Calculations on Pb₂SeTe (space group R-3m, no. 166) ((0001) in-plane biaxial strain of +1%) with GGA-PBEsol yield a cell length a of 4.480 angstrom, a cell length c of 21.47 angstrom, a density ρ of 8.288 g/cm^3, a mean nearest-neighbour (NN) spacing of 3.112 angstrom, a min. Pb–1NN distance of 3.078 angstrom and a longest Pb bond length in the first coordination shell of 3.216 angstrom.

With HSE06@PBE, we obtain for Cd₇ZnS₈ (space group P3m1, no. 156) (+1.6% equibiaxial strain in (11-20), other strain components zero) a calculated band-gap energy of 2.05 eV.

Calculations on TiPtSi (space group F-43m) (-1.6% biaxial strain in the (001) plane) with GGA-PBE yield a minimum optical phonon frequency ω_min at the Γ point (imaginary modes negative) of 252.3 1/cm, an average high-frequency dielectric constant of 18.18 and a long-wavelength index of refraction (isotropic average) of 4.264.

Calculations on Hf₂CN (space group C2/m, no. 12) (same cell size and shape as Nb₂CN) with GGA-PBE yield a calculated band-gap energy of 0.00 eV.

With vdW-DF-C09, we obtain for HfZrN₂ (space group P4/mmm, no. 123) (remark: doubtful: it includes the strain energy of another functional's geometry) a formation energy of -2.24 eV atom⁻¹.

With MACE-MPA-0 (machine-learned potential), we obtain for HfNb₄C₅ (space group R-3m, no. 166) (+2.4% equibiaxial strain in (0001), other strain components zero) a strain energy of 28.14 meV per atom and a direction-averaged in-plane stress σip (positive for tension) of 15.30 GPa.

With EAM (force field), we obtain for bcc iron (space group Im-3m, no. 229) (at 8 gigapascals) a volume of 11.3 Å^3/atom. Measurements on Fe (Im-3m) at ambient pressure find a volume of 11.78 Å³/atom (298 K, diffraction).

Calculations on Na3SbO4 (space group P-43n) (+2% biaxial strain in the (111) plane, other dimensions held) with HSE06@PBE yield a calculated band-gap energy of 4.03 eV.

Calculations on In₄Ga₂PAs₅ (space group P3m1, no. 156) (at 3 gigapascals) with LDA yield a volume of 24.3 Å^3/atom.

With GGA-PBE, we obtain for CaAl₂HfO₆ (space group R32, no. 155) (at 12 gigapascals) a calculated band-gap energy of 4.13 eV.

With GGA-PBEsol, we obtain for CoNi₃Si₄ (space group R3, no. 146) a volume of 11.0 Å^3/atom.

With GGA-PBE, we obtain for MgZn₂O₃ (space group Cm, no. 8) (uniaxially strained by +2.4% along [100]) a strain energy of 2.457 meV per atom and a uniaxial normal stress (compression negative) of 2.808 GPa.

With HSE06@PBE, we obtain for bismuth niobate (space group Cmmm, no. 65) a calculated band-gap energy of 2.72 eV. Experiment gives BiNbO4 (Pnna) an optical gap of 3.08 eV (at an unstated temperature, by diffuse reflectance, on a polycrystal).

With GGA-PBEsol, we obtain for AuNiS₂ (space group R-3m, no. 166) a density ρ of 7.934 g/cm^3, a mean nearest-neighbour (NN) spacing of 2.266 angstrom, a cell length a of 3.334 angstrom, a cell length c of 20.85 angstrom and a mean distance between the nickel site and the 6 closest atoms of 2.254 angstrom.

Calculations on In₂Ga₃AlN₆ (space group Pm, no. 6) ((001) in-plane biaxial strain of -1.5%) with GFN1-xTB (tight binding) yield a volume of 13.9 Å^3/atom.

With rev-vdW-DF2, we obtain for Sn₂SH₂ (space group C2/m, no. 12) a volume of 18.9 Å^3/atom.

Calculations on Hg2AsF (space group P-6m2) (-0.75% biaxial strain in the (0001) plane) with GGA-PBE yield a volume of 24.3 Å^3/atom.

With GGA-PBEsol, we obtain for HfSnO₄ (space group Cmmm, no. 65) (remark: without LO-TO splitting) a highest phonon wavenumber at q = 0 (without LO–TO splitting) of 762 1/cm.

Calculations on InAg₃O₂ (space group Cmce, no. 64) ((100) in-plane biaxial strain of -0.5%) with GGA-PBEsol yield a longest Ag bond length in the first coordination shell of 2.061 angstrom.

With TPSS, we obtain for PbPdS2 (space group Imma) a calculated lowest direct bandgap of 0.347 eV.

With GGA-PBEsol, we obtain for LiNbO3-type lithium tantalate a volume of 10.5 Å^3/atom. In experiments on it, the volume is 10.56 Å³/atom (diffraction).

With PET-OMAD-S (machine-learned potential), we obtain for MgZnAl4O8 (space group F-43m) (+1.2% biaxial strain in the (001) plane) a volume of 9.6 Å^3/atom.

With revPBE+D3(BJ), we obtain for Cu₃Al₅ (space group Pm, no. 6) ((001) in-plane biaxial strain of -3.6%) a density of states N(E) averaged over approximately EF ± 0.2 eV of 0.272 states/eV per atom.

With PET-OMAD-S (machine-learned potential), we obtain for K2NiF4-type Sr₂ZrO₄ a volume of 15.2 Å^3/atom.

With r²SCAN+rVV10, we obtain for ScGa2AlO6 (space group R3) (+3% biaxial strain in the (0001) plane, other dimensions held) a calculated band-gap energy of 3.64 eV.

With PBE+U, we obtain for Ag₂Mn₂OF₆ (space group Fd-3m, no. 227) a cell length a of 10.69 angstrom.

Calculations on Cd₃SSe₂ (space group Cm, no. 8) with GGA-PBEsol yield an average electron effective mass of 0.07 m0.

With PET-OMat-S (machine-learned potential), we obtain for silicon dioxide (space group P6₂22, no. 180) a volume of 14.0 Å^3/atom. As measured, SiO2 (P6222) has a volume of 13.23 Å³/atom (diffraction).

Calculations on CrTeO4F (space group C2/c) with PBE+U yield a formation energy of -1.83 eV atom⁻¹.

Calculations on Si₂GeSn (space group P-4m2, no. 115) ((110) in-plane biaxial strain of -0.5%) with GFN1-xTB (tight binding) (remark: without LO-TO splitting) yield a highest phonon wavenumber at q = 0 (without LO–TO splitting) of 354 1/cm.

Calculations on GeSi₅N₈ (space group I-4, no. 82) ((110) in-plane biaxial strain of +2%) with GGA-PBEsol yield a strain energy of 12.42 meV per atom and a direction-averaged in-plane stress σip (positive for tension) of 9.971 GPa.

With LDA, we obtain for a sheet of MoO3 (+0.75% biaxial strain in its plane) a hole effective mass (harmonic mean over directions) of 1.193 m0.